Benchmark for Na2BaMgP2O8 (P-3m1)

Lattice constant c
- lab: 6.986 Å (X-ray diffraction)
- calculated, DFT (PBEsol): 6.927 Å

Lattice constant a
- lab: 5.305 Å (X-ray diffraction)
- calculated, DFT (PBEsol): 5.323 Å